Computed values

[hybrid DFT (HSE06)] Y2Cu2S (P-6m2): V/N = 20.6 Å³ per atom
[rev-vdW-DF2] RbMnAs (P4/nmm) (remark: doubtful: this method may have relaxed the cell to another structure than the given one): V/N = 30.6 Å³ per atom; vs experiment: volume 26.02 Å³/atom (diffraction)
[rMS-RPBEl] wurtzite InAs (P6_3mc), uniaxial strain ε = +1% along [0001]: V/N = 29.4 Å³ per atom; vs experiment: unstrained InAs (F-43m): volume 27.79 Å³/atom (diffraction)
[PET-MAD-S 1.6 (machine-learned potential)] Ti3NiS6 (R-3): V/N = 16.9 Å³ per atom; vs experiment: volume 16.95 Å³/atom (diffraction)
[r2SCAN+rVV10] CSe2 (Pa-3): V/N = 29.4 Å³ per atom
[hybrid DFT (HSE06)] GaSe2 (P1): V/N = 27.0 Å³ per atom
[DFT (r2SCAN)] AgCuAl2S4 (I-42m), pressure: 15 GPa: V/N = 17.2 Å³ per atom
[PET-OMat-S (machine-learned potential)] CeIrAl4Ga2 (P4/mmm): V/N = 18.7 Å³ per atom
[PET-OMat-S (machine-learned potential)] ScWN3 (R3c): V/N = 11.7 Å³ per atom
[hybrid DFT (HSE06)] SrAuO2 (C2/m), uniaxial strain ε = -0.5% along [010]: V/N = 15.9 Å³ per atom
[B3LYP] NaBaZnBi (F-43m): V/N = 34.8 Å³ per atom
[vdW-DF-C09] 2H-WTe2, uniaxial strain ε = -0.75% along [11-20]: V/N = 24.7 Å³ per atom
[SevenNet-l3i5 (machine-learned potential)] Ga7As4Sb3 (R3): V/N = 26.1 Å³ per atom
[GFN1-xTB (tight binding)] GaAlAs2 (R3m): V/N = 22.8 Å³ per atom
[DFT (PBEsol)] Pb2SnTiO6 (P4mm): V/N = 13.2 Å³ per atom
[SevenNet-0 (machine-learned potential)] W8Al (Immm): V/N = 16.1 Å³ per atom
[DFT (PBEsol)] KSnTe2 (I4/mcm): V/N = 33.0 Å³ per atom
[MACE-MPA-0 (machine-learned potential)] Hg3SSe2 (P3m1), uniaxial strain ε = +2% along [0001]: V/N = 30.0 Å³ per atom
[PBEsol+D3(BJ)] rock-salt ZnO: V/N = 9.5 Å³ per atom; vs experiment: ZnO (P63mc): volume 11.90 Å³/atom (293 K, diffraction)
[DFT (r2SCAN)] Ag2GeS3 (Cmc2_1): V/N = 22.3 Å³ per atom; vs experiment: volume 22.06 Å³/atom (diffraction)
[DFT (r2SCAN)] Fe3CoSi4 (R3), +2.4% biaxial strain in the (0001) plane (remark: doubtful): V/N = 11.2 Å³ per atom
[MS1] Rb2Te5 (C2/m): V/N = 40.7 Å³ per atom
[PET-MAD-S 1.6 (machine-learned potential)] Nb2VNi (Ama2), uniaxial strain ε = -1.6% along [010]: V/N = 15.0 Å³ per atom
[hybrid DFT (HSE06)] CsHgGaF6 (P312): V/N = 20.2 Å³ per atom